{"compound": "Hf₂BN", "space_group": "R-3m", "method": "r2SCAN", "energy of formation [eV/atom]": -1.38}
{"compound": "CaAs₂O₆", "space_group": "P-31m", "method": "r2SCAN+rVV10", "energy of formation [eV/atom]": -2.00}
{"compound": "Zr₃₃PdAu₁₁C₃₀", "space_group": "P3", "method": "r2SCAN", "energy of formation [eV/atom]": -0.85}
{"compound": "Cr₂CN", "space_group": "P-6m2", "method": "r2SCAN", "energy of formation [eV/atom]": -0.27}
{"compound": "Ga₄Al₂O₉", "space_group": "C2/m", "method": "HSE06", "energy of formation [eV/atom]": -2.35}
{"compound": "Mg₂Al₂Ge₂O₉", "space_group": "P-3c1", "method": "r2SCAN", "energy of formation [eV/atom]": -2.61}
{"compound": "CsY₂Te₃", "space_group": "P6₃/mmc", "method": "r2SCAN+rVV10", "energy of formation [eV/atom]": -1.63}
{"compound": "Zn₈B₁₂O₂₅", "space_group": "P-43m", "method": "r2SCAN+rVV10", "energy of formation [eV/atom]": -2.30}
{"compound": "PbFCl-type neodymium oxide chloride", "method": "HSE06", "energy of formation [eV/atom]": -3.21, "measured": "formation enthalpy -980 kJ/mol (powder, 298 K)"}
{"compound": "KInNb2B4O12", "space_group": "Pc", "method": "r2SCAN", "energy of formation [eV/atom]": -2.56}
{"compound": "BaNb2O4", "space_group": "P212121", "method": "r2SCAN", "energy of formation [eV/atom]": -2.85}
{"compound": "Sn₂B₂O₇", "space_group": "C2/m", "method": "r2SCAN", "energy of formation [eV/atom]": -2.08}
{"compound": "CoRh₃", "space_group": "Pm-3m", "method": "r2SCAN", "energy of formation [eV/atom]": 0.02}
{"compound": "Mg₂NiHg", "space_group": "Fm-3m", "method": "HSE06", "energy of formation [eV/atom]": -0.15}
{"compound": "Rb₄Fe₁₆GeAsTe₁₄", "space_group": "Cm", "method": "r2SCAN", "energy of formation [eV/atom]": -0.26}
{"compound": "WAl₄", "space_group": "Cm", "method": "r2SCAN", "energy of formation [eV/atom]": -0.15}